| crystal | space group | system | method | remark | result | lab value |
|---|---|---|---|---|---|---|
| ReAg2Cl6 | R-3 | under biaxial strain of -2.4% in the (0001) plane | PBE | - | maximum site-projected spin moment 1.717 μ_B | - |
| Sr3MnSi5O14 | P321 | - | r²SCAN | - | maximum site-projected spin moment 4.550 μ_B | - |
| Zn2Fe2Ta2O9 | C2 | - | PBE+U | - | maximum site-projected spin moment 3.750 μ_B | - |
| V2SnSiO8 | Imm2 | fixed SnSiGe2O8 cell | PBEsol | - | maximum site-projected spin moment 1.065 μ_B | - |
| VSeTe | - | free-standing 2D crystal, biaxial in-plane strain ε = +0.5% | PBEsol | - | maximum site-projected spin moment 1.017 μ_B | - |
| BaLa2FeO6 | R-3 | - | rSCAN | - | maximum site-projected spin moment 3.411 μ_B | - |
| NbMo2ReS8 | P3m1 | under biaxial strain of -1.5% in the (0001) plane | HSE06 | doubtful: the k-mesh, or the interpolation on it, may be too coarse | maximum site-projected spin moment 0.713 μ_B | - |
| Sc2Co3As4 | I4/mmm | - | PBE | - | maximum site-projected spin moment 0.000 μ_B | - |
| Mn2SSe | C2/m | uniaxial strain ε = +1.6% along [001] | WC+SOC | - | maximum site-projected spin moment 4.083 μ_B | - |
| VOCl | Pmmn | +2.25% biaxial strain in the (001) plane, other dimensions held | r2SCAN+rVV10 | - | maximum site-projected spin moment 1.543 μ_B; total energy per atom referenced to zero strain 10.71 meV atom⁻¹; mean in-plane stress σ_∥ (positive = tensile) 4.503 GPa | VOCl (Pmmn): ordered moment = 1.3 μB (for V, roughly, at 2 K, by neutron diffraction, on a powder) |
| MnNiCl4 | Cmmm | - | PBEsol+U | - | maximum site-projected spin moment 4.580 μ_B | - |
| CuAlCr2Se6 | R3 | - | HSE06 | - | maximum site-projected spin moment 3.090 μ_B | - |
| SrLu2MnF10 | I4/mmm | - | r²SCAN | - | maximum site-projected spin moment 4.640 μ_B | - |
| CaLa2FeO6 | R-3 | on the lattice of SrLa2FeO6 | PBEsol | - | maximum site-projected spin moment 1.763 μ_B | - |
| Gd3GeSi | Cmmm | - | PBE+U | - | maximum site-projected spin moment 7.170 μ_B | - |
| EuTl4Te3 | I4/mcm | - | PBE+U | - | maximum site-projected spin moment 6.750 μ_B | - |